DFT results

formula & symmetry & case & measured & functional & remark & result \\
\hline
MnRhCoGa & F-43m & - & - & hybrid DFT (HSE06) & - & calculated bandgap 0.00 eV \\
MnNiSeS & P-4m2 & superlattice period 4 + 4 & - & r²SCAN+rVV10 & - & reflectivity at 589 nm 39.83 %; refractive index at 589 nm 2.471; k (589 nm) 2.092; refractive index at 193 nm 1.675; k (193 nm) 1.431 \\
AlB2-type TiB$_{2}$ & P6/mmm & - & formation enthalpy -314.9 kJ/mol (298 K, phase equilibria) & DFT (r2SCAN) & - & ΔE$_{f}$ -1.11 eV atom⁻¹ \\
VPd$_{2}$Pt$_{2}$ & P4/n & superlattice period 2 + 2 & - & PET-OMat-S (machine-learned potential) & - & bulk modulus B 199 GPa \\
PdNiSi & P4/nmm & - & - & DFT (r2SCAN) & - & ΔE$_{f}$ -0.65 eV atom⁻¹ \\
GdLuO3 & P-3m1 & 2 + 2 superlattice & - & MACE-MPA-0 (machine-learned potential) & - & elastic modulus C$_{44}$ 75.49 GPa; Poisson's ratio (Voigt–Reuss–Hill average) 0.380; longitudinal wave velocity of the polycrystalline aggregate 4.737 km s⁻¹; speed of sound (shear waves, polycrystal) 2.082 km s⁻¹; θ$_{D}$^el 293.6 K \\
KRbCu2C4 & P4/mmm & 2 + 2 superlattice & - & hybrid DFT (HSE06) & - & mean atomic volume 24.5 Å^3/atom \\
monoclinic Ba2 F1 H1 I2 & P2_1/m, no. 11 & (2+2) SL & - & DFT (PBEsol) & - & ΔE$_{f}$ -2.21 eV atom⁻¹ \\
Sr$_{3}$Ca$_{3}$Zn$_{2}$ & Pmmm & superlattice period 1 + 1 & - & SevenNet-l3i5 (machine-learned potential) & - & ΔE$_{f}$ -0.09 eV atom⁻¹ \\
Hf$_{2}$CoIrNi$_{2}$Si$_{6}$ & R3m & superlattice period 1 + 1 & - & DFT (r2SCAN) & - & calculated bandgap 0.00 eV \\
Cu$_{3}$Si & Pmmn & - & Cu3Si (phase not stated): formation enthalpy -13.6 kJ/mol & DFT (r2SCAN) & - & ΔE$_{f}$ -0.06 eV atom⁻¹ \\
PuGaSn & P6/mmm & superlattice period 1 + 1 & - & r²SCAN-L & doubtful: it includes the strain energy of another functional's geometry & ΔE$_{f}$ -0.39 eV atom⁻¹ \\
Pt$_{2}$Ge$_{2}$TeSe & P2$_{1}$ & superlattice period 2 + 2 & - & DFT (PBEsol) & - & mean atomic volume 19.3 Å^3/atom \\
Cu$_{3}$FeSe$_{4}$ & P-43m & - & - & hybrid DFT (HSE06) & - & net magnetic moment μ 0.38 Bohr magnetons per atom \\
Fe4PtNi & P6/mmm & - & - & PBEsol+DMFT & - & highest long-lived on-site d-electron moment in the paramagnetic (PM) phase 1.734 Bohr magnetons; max. d-shell μ$_{inst}$ 2.337 Bohr magnetons \\
IrRh2Ga3 & P4/mmm & - & - & r²SCAN+SOC & - & electronic DOS in a window of about ±0.4 eV centered on the Fermi energy 0.397 states/eV per atom \\
MoWBC$_{2}$ & Imm2 & superlattice period 3 + 3 & - & optPBE-vdW & - & ΔE$_{f}$ 0.33 eV atom⁻¹ \\
Ca2Sn4Se3S3 & P2/c & 2 + 2 superlattice & - & DFT (PBEsol) & - & ΔE$_{f}$ -0.97 eV atom⁻¹ \\
Sr2Au & Fm-3m & - & - & rSCAN & doubtful: it includes the strain energy of another functional's geometry & ΔE$_{f}$ -0.53 eV atom⁻¹ \\
VCoSi & P63/mmc & - & VCoSi (Pnma): volume 12.23 Å³/atom (293 K, diffraction) & DFT (r2SCAN) & - & mean atomic volume 11.6 Å^3/atom \\
hexagonal Ti$_{3}$Sn & - & - & - & SCAN & - & ΔE$_{f}$ -0.36 eV atom⁻¹ \\
Sr$_{2}$MnZnO$_{2}$Se$_{2}$ & P3m1 & - & - & hybrid DFT (HSE06) & - & maximum spin magnetic moment on a single atom 4.446 Bohr magnetons; 50th-percentile optical transition energy 7.530 eV \\
Ti$_{2}$Ta$_{2}$GeSi & P4mm & - & - & DFT (LDA) & doubtful: it includes the strain energy of another functional's geometry & ΔE$_{f}$ -0.56 eV atom⁻¹ \\
GeP & - & free-standing 2D crystal, 2L, θ = 180°, P atop Ge & - & HSE06+D3 & - & calculated direct band gap 2.506 eV; interlayer binding energy of the bilayer 0.209 J/m^2 \\